CdZn₃Se₂Te₂ in Cm, biaxially strained by +2.4% in the (001) plane | Stillinger-Weber (force field) (remark: without LO-TO splitting) | highest optical phonon frequency at Γ: 298 cm^-1
ZrMo₄ in R3̄m | HSE (remark: without LO-TO splitting) | highest optical phonon frequency at Γ: 256 cm^-1
ZrAg₃ in P6₃/mmc | GGA-PBEsol (remark: without LO-TO splitting) | highest optical phonon frequency at Γ: 184 cm^-1
Sn₂Ge₅Si in P3m1, uniaxially strained by +1.5% along [0001] | GFN1-xTB (tight binding) (remark: without LO-TO splitting) | highest optical phonon frequency at Γ: 362 cm^-1
Zr₄BN₃ in Pm3̄m | GGA-PBEsol (remark: without LO-TO splitting) | highest optical phonon frequency at Γ: 586 cm^-1
Ga₂AsSb in Pmm2 | r²SCAN (remark: without LO-TO splitting) | highest optical phonon frequency at Γ: 258 cm^-1
Sb₂O₃ in P4̄2₁c | GGA-PBEsol (remark: without LO-TO splitting) | highest optical phonon frequency at Γ: 650 cm^-1; vs measured: Sb2O3 (Pccn): highest zone-centre phonon 683 cm⁻¹ (by Raman scattering)
CsAuMgTe₂ in Cmme, biaxially strained by -3% in the (010) plane | HSE (remark: without LO-TO splitting) | highest optical phonon frequency at Γ: 290 cm^-1
Al₂NP in R3m, in the Ga₂NP lattice | PET-OMat-S (machine-learned potential) (remark: without LO-TO splitting) | highest optical phonon frequency at Γ: 670 cm^-1
TaIr in Cmmm | HSE (remark: without LO-TO splitting) | highest optical phonon frequency at Γ: 188 cm^-1
Cs₂AgAuTiS₄ in C222, under 0.5 GPa | r²SCAN (remark: without LO-TO splitting) | highest optical phonon frequency at Γ: 405 cm^-1
Zn₃TeS₂ in I2₁2₁2₁, biaxially strained by +2% in the (001) plane | GGA-PBEsol (remark: without LO-TO splitting) | highest optical phonon frequency at Γ: 311 cm^-1
4H-ZnS in P63mc, -2% uniaxial strain along [11-20] | r²SCAN (remark: without LO-TO splitting) | highest optical phonon frequency at Γ: 343 cm^-1; vs measured: unstrained ZnS (F-43m): highest zone-centre phonon 276.9 cm⁻¹ (inelastic neutron scattering at room temperature)
VMo₂Mn in F4̄3m | MACE-MPA-0 (machine-learned potential) (remark: without LO-TO splitting) | highest optical phonon frequency at Γ: 240 cm^-1
Pb₅Se₄Te in C2/m, uniaxially strained by -0.75% along [001] | r²SCAN (remark: without LO-TO splitting) | highest optical phonon frequency at Γ: 134 cm^-1
GaAl₂N₃ in I4/mmm, biaxially strained by -0.8% in the (001) plane | GGA-PBEsol (remark: without LO-TO splitting) | highest optical phonon frequency at Γ: 704 cm^-1